DFT results

Mg2LuZn4 [I4/mmm]; PET-OMAD-S (machine-learned potential); lowest ω_opt(Γ) (< 0 if imaginary) 40.21 1/cm
HgCd4SeTe4 [R3m]; DFT-HSE06; calculated E_g 0.8 eV
MnPt5 [P2/m]; MACE-MPA-0 (machine-learned potential); maximum zone-centre phonon frequency ω_max of the modelled cell 198.7 1/cm
Sn4SiGe5 [R3m], P = 2 GPa; DFT-r2SCAN; cell volume per atom 26 Å³ per atom
BaMgPO4F [C2/c]; TM; electron band mass 0.45 m_0
AlAuS2 [R-3m]; DFT (LDA); cell volume per atom 19 Å³ per atom
Ti3Mo3Ge2Si [P-62m], +2% uniaxial strain along [0001], other dimensions held; DFT-PBEsol; lowest ω_opt(Γ) (< 0 if imaginary) 122.2 1/cm
MgHg2S3 [Cc], +3.6% uniaxial strain along [010]; MACE-MPA-0 (machine-learned potential); strain-induced change in total energy 4.792 meV/atom; uniaxial stress (tension positive) 1.661 GPa
chalcopyrite magnesium germanium phosphide, uniaxial strain ε = +2.4% along [001]; DFT-r2SCAN; lowest ω_opt(Γ) (< 0 if imaginary) 114.2 1/cm; ε_∞ (isotropic average) 8.435; polarization-averaged long-wavelength refractive index 2.904
LuBS3 [C2/m]; DFT-PBEsol; calculated E_g 1.2 eV
PtMnBr6 [R-3]; DFT-HSE06 (remark: not the ground state); largest on-site spin moment 4.657 μB
Ag4PdCa [F-43m], (111) plane strained biaxially by +1%, remaining dimensions unchanged; DFT-PBEsol; near-Fermi-level density of states (DOS, window half-width ≈ 0.2 eV) 0.268 states/eV per atom; strain-induced change in total energy 2.436 meV/atom; mean in-plane stress (negative in compression) 2.041 GPa
CuAu [Pm-3m]; EAM (force field); cell volume per atom 14 Å³ per atom; vs measured: CuAu (P4/mmm): volume = 14.39 Å³/atom (diffraction)
B5N3PAs [Imm2], P = 6 GPa; GFN1-xTB (tight binding); cell volume per atom 8 Å³ per atom
GaAlInB2N5 [Cm], -1.6% biaxial strain in the (001) plane; DFT-PBEsol; cell volume per atom 9 Å³ per atom
gamma-silicon nitride [Fd-3m], uniaxial strain ε = +3% along [111]; LAK; calculated E_g 4.1 eV; vs measured: unstrained Si3N4 (c (cubic), Fd-3m): band gap = 4.8 eV